DFT results

[DFT-PBEsol] wurtzite BeTe in P63mc, -0.75% uniaxial strain along [11-20]: average volume per atom = 22.0 Å³ per atom
[DFT-PBEsol] GaCsOSe in Pmm2, #25: crystal density = 4.980 g/cm3, ⟨dNN⟩ = 2.284 Å, a-axis lattice constant = 3.402 Å, lattice parameter b = 4.028 Å, c lattice constant = 7.242 Å, mean Cs-site bond distance (CN = 2) = 2.796 Å
[DFT-PBEsol] V2Ta2Se3STe4, two-dimensional (2D) nanosheet: magnetic moment = 0.29 Bohr magnetons per atom
[DFT-PBE] infinite-layer CoCaO2 in P4/mmm, #123, +1.6% uniaxial deformation along [100]: calculated bandgap energy = 0.00 eV
[DFT (LDA)] Ti2Re2Se7Te in Pm: density of states N(E) averaged over approximately EF ± 0.4 eV = 0.471 states/eV per atom
[MACE-MPA-0 (machine-learned potential)] CoRu5NbTa in Immm, #71, +3% uniaxial deformation along [100]: average volume per atom = 14.7 Å³ per atom
[MACE-MPA-0 (machine-learned potential)] tetragonal perovskite AgCsF3, (001) plane strained biaxially by +3%: average volume per atom = 19.4 Å³ per atom; vs expt.: unstrained AgCsF3 (I4/mcm): volume = 17.94 Å³/atom (diffraction)
[rev-vdW-DF2] PtHfSe4 in P-3m1, #164, (0001) plane strained biaxially by -2.25%: a-axis lattice constant = 3.652 Å, c lattice constant = 11.76 Å, crystal density = 8.427 g/cm3, ⟨dNN⟩ = 2.585 Å, shortest Pt nearest-neighbour distance = 2.511 Å, distance from Pt to its farthest first-shell neighbor = 2.511 Å
[DFT-r2SCAN] AlGaBiInSb4 in Aem2, #39: average volume per atom = 34.2 Å³ per atom
[DFT-PBEsol] In7Ni4Sb in R3m, #160, (0001) plane strained biaxially by +2.4%: density of states N(E) averaged over approximately EF ± 0.4 eV = 0.480 states/eV per atom
[MS2] Ga4PAs3 in Amm2, #38: conduction-band effective mass = 0.06 mₑ; vs expt.: GaP0.25As0.75 (alloy, F-43m): electron mass = 0.15 m_e (5.7e+18 carriers per cm³, 300 K, n-type, reflectivity and Faraday rotation)
[DFT-PBEsol] CdLi in Pm-3m, #221: crystal density = 5.746 g/cm3, ⟨dNN⟩ = 2.819 Å, a-axis lattice constant = 3.255 Å, mean Cd-site bond distance (CN = 8) = 2.819 Å
[DFT-PBE] Sn2HfS5Se, two-dimensional (2D) nanosheet, under an in-plane biaxial strain of -1.2%: ionization potential = 5.99 eV
[DFT-PBE] SnWO5 in Pmn21, -2% biaxial strain in the (001) plane: conduction-band effective mass = 0.53 mₑ
[SevenNet-l3i5 (machine-learned potential)] MnCoP in P-62m, #189, initial space group P-62m: average volume per atom = 11.3 Å³ per atom; vs expt.: MnCoP (Pnma): volume = 11.64 Å³/atom (diffraction)
[PBE+D3(BJ)] TlGaSeTe in R3m: formation energy per atom = -0.19 eV atom⁻¹